First-principles data

formula; space group; method; mean atomic volume [A^3/atom]; measured
InSb; Pmmn; PBE; 28.8; InSb (F-43m): volume 33.98 Å³/atom (diffraction)
CoNiSi4; P4/mmm; PET-OMat-S (machine-learned potential); 12.9; -
LaYO3; P3m1; PET-OMAD-S+D3(BJ) (machine-learned potential); 14.5; -
LaNi2Si2; Fmmm; PBEsol; 15.9; -
CuTiO2; R-3m; SevenNet-l3i5 (machine-learned potential); 11.7; -
ZrPbO4; I41/amd; PBEsol; 13.7; -
ZrTi2N3; P2/m; PBEsol; 10.2; -
Sn7ZnO8; Cm; PBE+D3(BJ); 17.4; -
AgCuO; P4322; optB88-vdW; 15.9; -
MgSb2O6; C2/m; PBEsol; 12.4; MgSb2O6 (P42/mnm): volume 10.97 Å³/atom (diffraction)
Hg5STe4; Imm2; PET-MAD-S 1.6 (machine-learned potential); 33.5; -
Cd4ZnTe5; R3m; PET-OMAD-S (machine-learned potential); 33.0; -
InGaSe2; Cm; SevenNet-0+D3(BJ) (machine-learned potential); 27.3; -
ZrTiN2; R-3m; r2SCAN; 10.8; -
CoCu; P2/m; PBEsol; 10.9; -
B3P2N; Cmc2_1; PBE; 9.7; -